Calculated properties

Q: What does DFT-PBEsol give for Zn4Te3S [Cm] (P1 order with 46% unlike pairs)?
A: The V/N is 25 Å3/atom.

Task: estimate the PET-MAD-S 1.6 (machine-learned potential) result for InBP2 [R3m, #160].
Answer: V/N 18 Å3/atom

Task: estimate the SevenNet-l3i5 (machine-learned potential) result for hafnium silicate (HfSiO4) [F-43m, #216] (-2.4% biaxial strain in the (001) plane).
Answer: V/N 23 Å3/atom
In experiments on unstrained HfSiO4 (I41/amd), the volume is 10.73 Å³/atom (diffraction).

Q: What does PET-MAD-S 1.6 (machine-learned potential) give for D023 HfAl3 [I4/mmm] (+0.75% biaxial strain in the (100) plane)?
A: The V/N is 17 Å3/atom.

Q: What does PET-OMat-S (machine-learned potential) give for PdNiSi2 [P21/m, #11]?
A: The V/N is 14 Å3/atom.

Q: What does DFT-PBE give for wurtzite SiGe?
A: The V/N is 22 Å3/atom.

Task: estimate the DFT-PBE result for Ti4CoAl7 [Imm2, #44].
Answer: V/N 15 Å3/atom

Task: estimate the MACE-MPA-0 (machine-learned potential) result for CsCl-type rubidium bromide.
Answer: V/N 37 Å3/atom
In experiments on RbBr (Fm-3m), the volume is 40.65 Å³/atom (diffraction).

Q: What does DFT-PBE give for V2O [C222, #21]?
A: The V/N is 11 Å3/atom.

Task: estimate the PET-OMAD-S (machine-learned potential) result for TiTaAl6 [Cmmm, #65] (+1.5% biaxial strain in the (010) plane).
Answer: V/N 16 Å3/atom

Q: What does GFN1-xTB (tight binding) give for SnSi4C5 [I-4m2, #119] (+1.5% biaxial strain in the (100) plane)?
A: The V/N is 12 Å3/atom.

Task: estimate the rev-vdW-DF2 result for InGe2BiSe5 [P3m1, #156].
Answer: V/N 26 Å3/atom

Q: What does PET-OMAD-S (machine-learned potential) give for HfTa2C3 [Immm, #71] (-1% biaxial strain in the (001) plane)?
A: The V/N is 11 Å3/atom.

Q: What does DFT-PBEsol give for NaLaTi2O6 [Amm2] (-1.2% biaxial strain in the (010) plane)?
A: The V/N is 11 Å3/atom.

Task: estimate the DFT-PBEsol result for SrHfSb2Se2 [P4mm, #99].
Answer: V/N 25 Å3/atom

Q: What does PBE+U give for Eu3Pd3Bi4 [I-43d]?
A: The V/N is 28 Å3/atom.

Q: What does DFT (r2SCAN) give for mercury telluride (HgTe) [F-43m, #216]?
A: The V/N is 36 Å3/atom.
As measured, it has a volume of 33.85 Å³/atom (diffraction).

Q: What does rev-vdW-DF2 give for NbWTe4 [P-6m2, #187] (+1.2% uniaxial strain along [1-100])?
A: The V/N is 26 Å3/atom.

Task: estimate the revPBE result for Cu2NF [P-4m2, #115].
Answer: V/N 13 Å3/atom

Q: What does revPBE give for Cd6S5Te [P3m1, #156]?
A: The V/N is 29 Å3/atom.

Task: estimate the PET-MAD-S 1.6 (machine-learned potential) result for NbMoN2 [P-3m1, #164] (+2.4% biaxial strain in the (10-10) plane).
Answer: V/N 11 Å3/atom

Q: What does DFT-PBEsol give for 10H-silicon carbide [P3m1, #156]?
A: The V/N is 10 Å3/atom.
As measured, it has a volume of 10.34 Å³/atom (diffraction).

Q: What does DFT-PBE give for infinite-layer CaCuO2 (+1.2% biaxial strain in the (001) plane)?
A: The V/N is 12 Å3/atom.

Task: estimate the DFT-PBE result for D03 TaW3.
Answer: V/N 17 Å3/atom

Task: estimate the EAM (force field) result for WMo7 [P2/m, #10] (-2.4% biaxial strain in the (100) plane).
Answer: V/N 15 Å3/atom

Task: estimate the TPSS result for Ba2AgSb [Fm-3m, #225].
Answer: V/N 36 Å3/atom

Q: What does DFT-PBE give for Mg3Cd3Zn2S8 [C2/m] (at 1.5 GPa)?
A: The V/N is 18 Å3/atom.

Task: estimate the r2SCAN+D3(BJ) result for NaCl-type barium telluride.
Answer: V/N 44 Å3/atom
In experiments on it, the volume is 42.62 Å³/atom (diffraction).

Q: What does DFT (LDA) give for lanthanum scandate (LaScO3) [P3m1, #156]?
A: The V/N is 13 Å3/atom.
As measured, LaScO3 (Pnma) has a volume of 13.31 Å³/atom (diffraction).

Q: What does GFN1-xTB (tight binding) give for InGaP2 [P3m1, #156] (+0.8% biaxial strain in the (0001) plane)?
A: The V/N is 24 Å3/atom.

Task: estimate the vdW-DF-C09 result for GeZr2O6 [C222, #21].
Answer: V/N 22 Å3/atom

Q: What does DFT-PBEsol give for LiGa2 [P6/mmm, #191] (remark: doubtful)?
A: The V/N is 17 Å3/atom.